At the r2SCAN level, orthorhombic Ca3Ir6P5 (#59) shows a calculated Eg (with SOC) of 0.00 eV.
At the r²SCAN+rVV10 level, cubic BaSrBi (#216) shows a calculated Eg (with SOC) of 0.00 eV.
At the HSE06 level, orthorhombic ordered KSb0.5As0.5 (#38) shows a calculated Eg (with SOC) of 0.00 eV.
At the r2SCAN level, tetragonal Cu3AuAl2 (#141) shows a calculated Eg (with SOC) of 0.00 eV.
According to r2SCAN, cubic Nd3Tl (#221) (remark: 4f levels left out) has a calculated Eg (with SOC) of 0.00 eV.
According to HSE06, moncheite (platinum ditelluride) has a calculated Eg (with SOC) of 0.00 eV. Experimentally, PtTe2 (layered 1T, P-3m1) has a band gap of 0.5 eV (monolayer, scanning tunneling spectroscopy).
According to r2SCAN, rhombohedral Hf2PS (#160) has a calculated Eg (with SOC) of 0.00 eV.
At the r2SCAN level, tetragonal YAuIn2 (#123) shows a calculated Eg (with SOC) of 0.00 eV.
At the r2SCAN level, tetragonal Ni9CuSn2 (#123) shows a calculated Eg (with SOC) of 0.00 eV.
According to r²SCAN+rVV10, La3RhBi (Cmcm) has a calculated Eg (with SOC) of 0.00 eV.
At the r2SCAN level, orthorhombic Y2PtCu3 (#25) shows a calculated Eg (with SOC) of 0.00 eV.
According to r2SCAN, orthorhombic Y2NiIrAl4 (#38) has a calculated Eg (with SOC) of 0.00 eV.
According to r2SCAN, monoclinic Sc4Pd5Pt (#12) has a calculated Eg (with SOC) of 0.00 eV.
According to HSE06, LiAgSn2Se4 (Fmm2) has a calculated Eg (with SOC) of 0.00 eV.
According to r²SCAN+rVV10, AgPoBr4 (Cccm) has a calculated Eg (with SOC) of 0.00 eV.
At the HSE06 level, AuAs2 (Pa-3) shows a calculated Eg (with SOC) of 0.00 eV.